DFT results

Q: What does DFT-r2SCAN give for ZnCdS$_{2}$ (#186) (50% unlike-species pairs, P3m1 ordering)?
A: The mean atomic volume is 22.4 Å³/atom.

Q: What does MACE-MPA-0 (machine-learned potential) give for Hf$_{2}$Ti$_{3}$C$_{2}$N$_{3}$ (#44)?
A: The mean atomic volume is 10.7 Å³/atom.

Task: estimate the PET-OMat-S (machine-learned potential) result for Co$_{2}$GeSi (#123) (under 8 GPa).
Answer: mean atomic volume 11.2 Å³/atom

Q: What does DFT-PBEsol give for Na$_{2}$KSbI$_{6}$ (#83)?
A: The mean atomic volume is 44.0 Å³/atom.

Q: What does SevenNet-l3i5 (machine-learned potential) give for SnSi$_{4}$C$_{5}$ (#156) ((0001) in-plane biaxial strain of +0.75%)?
A: The mean atomic volume is 11.7 Å³/atom.

Q: What does DFT-PBEsol give for BiK$_{4}$PCl$_{12}$ (#166)?
A: The mean atomic volume is 27.9 Å³/atom.

Task: estimate the MACE-MPA-0 (machine-learned potential) result for Nb$_{3}$HfO$_{8}$ (#47).
Answer: mean atomic volume 12.4 Å³/atom

Q: What does DFT-PBE give for PdCs$_{2}$I$_{6}$ (#225)?
A: The mean atomic volume is 44.4 Å³/atom.

Task: estimate the SevenNet-l3i5 (machine-learned potential) result for silver aluminum telluride (#166).
Answer: mean atomic volume 25.3 Å³/atom
Measurements on AgAlTe2 (I-42d) find a volume of 29.31 Å³/atom (diffraction).

Q: What does DFT-PBE give for titanium nitride (#194)?
A: The mean atomic volume is 9.6 Å³/atom.
As measured, TiN (Fm-3m) has a volume of 9.51 Å³/atom (diffraction).

Task: estimate the DFT-PBE result for Al$_{2}$GaN$_{3}$ (#71) ((001) in-plane biaxial strain of +2%).
Answer: mean atomic volume 9.2 Å³/atom

Task: estimate the SevenNet-0 (machine-learned potential) result for Cr$_{7}$VN$_{8}$ (#156) (remark: doubtful).
Answer: mean atomic volume 8.4 Å³/atom

Q: What does DFT-PBE give for Ni$_{2}$Pt$_{2}$CoSi$_{4}$ (#156) ([0001] axis strained uniaxially by -1%)?
A: The mean atomic volume is 14.3 Å³/atom.

Task: estimate the DFT-PBE result for palladium(II) selenide (#225).
Answer: mean atomic volume 18.8 Å³/atom
In the lab, PdSe (P42/mbc) shows a volume of 19.50 Å³/atom (153 K, diffraction).

Task: estimate the PET-MAD-S 1.6 (machine-learned potential) result for BiTaSc$_{2}$N$_{4}$ (#187).
Answer: mean atomic volume 12.2 Å³/atom

Task: estimate the DFT-PBEsol result for PtMnTe$_{2}$ (#51) ([100] axis strained uniaxially by -1%).
Answer: mean atomic volume 20.5 Å³/atom

Task: estimate the DFT-PBEsol result for Ag2CuSn (P3m1) (at 8 GPa).
Answer: mean atomic volume 16.4 Å³/atom

Q: What does DFT-PBE give for ZrSi$_{3}$O$_{8}$ (#160) (under 1.5 GPa)?
A: The mean atomic volume is 20.0 Å³/atom.

Task: estimate the PBE+D3(BJ) result for Bi3SbTe6 (R-3m).
Answer: mean atomic volume 33.1 Å³/atom

Q: What does EAM (force field) give for NiAgCu4Al2 (R3m) (+1.6% uniaxial strain along [11-20])?
A: The mean atomic volume is 13.8 Å³/atom.

Q: What does PET-OMat-S (machine-learned potential) give for Si5C4Ge (R3m) (at 12 GPa) (remark: doubtful: the cells may differ in a second way, such as a distortion that only some of them made, so their differences needn't come from the stated change)?
A: The mean atomic volume is 11.2 Å³/atom.

Q: What does CHGNet 0.3.0+D3(BJ) (machine-learned potential) give for Ga$_{3}$P$_{2}$As (#156) ((0001) in-plane biaxial strain of -1.6%)?
A: The mean atomic volume is 20.6 Å³/atom.

Task: estimate the rigid-ion Morse (force field) result for Zn$_{3}$MgO$_{4}$ (#156) ((0001) in-plane biaxial strain of -2.4%).
Answer: mean atomic volume 11.5 Å³/atom

Q: What does DFT-PBE give for Al$_{3}$Pt$_{2}$ (#164)?
A: The mean atomic volume is 16.3 Å³/atom.